Computed values

Crystal & Space group & Case & observed & Theory & Remark & Result \\
\hline
Al2Mo3V6Zn & Immm & - & - & MACE-MPA-0 (machine-learned potential) & - & atomic volume 14 Å3/atom \\
Be2V & P63/mmc & on the lattice of Be2Mo & - & DFT-LDA & - & calculated band gap E_g 0.0 eV \\
AgF6LiPb & P312 & - & - & DFT (PBEsol) & - & calculated band gap E_g 0.3 eV \\
AlAs4Ga2In & Amm2 & - & - & mBEEF & - & E_mix (ref. InAl3As4 and InGa3As4, both Amm2) 3.095 meV/atom \\
Hg4Se3Te & Amm2 & - & - & DFT (PBEsol) & - & ΔH_f -0.2 eV atom⁻¹ \\
PtSr2Zn & R3m & - & - & MACE-MPA-0 (machine-learned potential) & - & min. optical phonon freq. at Γ (imag. as negative) 73.01 cm^-1 \\
CHf2N4W3 & P3m1 & - & - & PET-OMat-S (machine-learned potential) & - & min. optical phonon freq. at Γ (imag. as negative) 64.45 cm^-1 \\
SrAuCuGe2 & I-4m2 & - & - & PET-OMAD-S (machine-learned potential) & - & elastic stiffness c44 7.25 GPa; Hill-averaged Poisson ratio 0.384; isotropic aggregate V_P 3.466 km/s; speed of sound (shear waves, polycrystal) 1.505 km/s; Debye characteristic temperature from elastic data 188.1 K \\
BiHTe & P-1 & - & - & rVV10 & without LO-TO splitting & highest optical phonon frequency at Γ 4214 cm^-1 \\
hexagonal Si2Y & - & [0001], [1-100] shear strain component = +3.6% & - & SevenNet-0 (machine-learned potential) & - & min. optical phonon freq. at Γ (imag. as negative) -30.83 cm^-1 \\
Cu3Au-type Ir3V & - & - & volume 13.83 Å³/atom (diffraction) & MS-B86bl & - & atomic volume 14 Å3/atom \\
TiSiO4 & Cmmm & at 10 GPa & - & r2SCAN meta-GGA & - & min. optical phonon freq. at Γ (imag. as negative) 148.9 cm^-1; isotropic average of the lattice thermal conductivity tensor at 300 K 37.28 W/m-K; orientation-averaged phonon thermal conductivity at 300 K for isotopically pure material 37.70 W/m-K \\